CsRbCd2Sb2 in P4mm
functional: MACE-MPA-0 (machine-learned potential)
elastic constant C44: 7.17 GPa
Poisson's ratio (Hill average): 0.285
longitudinal speed of sound in a polycrystal: 2.374 km/s
transverse speed of sound in a polycrystal: 1.302 km/s
elastic Debye temperature: 129.4 K

ZrNbMn$_{2}$ in P4/mmm, tetragonal
functional: MACE-MPA-0 (machine-learned potential)
elastic constant C44: 48.31 GPa
Poisson's ratio (Hill average): 0.327
longitudinal speed of sound in a polycrystal: 5.675 km/s
transverse speed of sound in a polycrystal: 2.879 km/s
elastic Debye temperature: 386.5 K

Co5Pd3 in I4/mmm
functional: EAM (force field)
elastic constant C44: 93.52 GPa
Poisson's ratio (Hill average): 0.349

VB$_{3}$ in R-3m, rhombohedral
functional: PET-MAD-S 1.6 (machine-learned potential)
elastic constant C44: 156.4 GPa
Poisson's ratio (Hill average): 0.188
longitudinal speed of sound in a polycrystal: 10.63 km/s
transverse speed of sound in a polycrystal: 6.595 km/s
elastic Debye temperature: 1094 K

YAuO in P4/nmm, tetragonal
functional: MACE-MPA-0 (machine-learned potential)
elastic constant C44: 30.25 GPa
Poisson's ratio (Hill average): 0.320
longitudinal speed of sound in a polycrystal: 4.019 km/s
transverse speed of sound in a polycrystal: 2.069 km/s
elastic Debye temperature: 262.5 K

Na$_{3}$YCl$_{6}$ in R-3, rhombohedral
functional: PET-MAD-S 1.6+D3(BJ) (machine-learned potential)
elastic constant C44: 14.00 GPa
Poisson's ratio (Hill average): 0.319
longitudinal speed of sound in a polycrystal: 3.910 km/s
transverse speed of sound in a polycrystal: 2.015 km/s
elastic Debye temperature: 227.3 K

SrNi$_{2}$P$_{2}$ in I4/mmm, tetragonal
functional: MACE-MPA-0 (machine-learned potential)
elastic constant C44: 27.62 GPa
Poisson's ratio (Hill average): 0.283
longitudinal speed of sound in a polycrystal: 4.134 km/s
transverse speed of sound in a polycrystal: 2.275 km/s
elastic Debye temperature: 293.0 K
experiment: SrNi2P2 (Immm): Debye temperature 348 K (calorimetric, specific heat)

NiAl$_{5}$ in P-3m1, trigonal
functional: MEAM (force field)
elastic constant C44: 38.11 GPa
Poisson's ratio (Hill average): 0.350
longitudinal speed of sound in a polycrystal: 6.134 km/s
transverse speed of sound in a polycrystal: 2.949 km/s
elastic Debye temperature: 397.6 K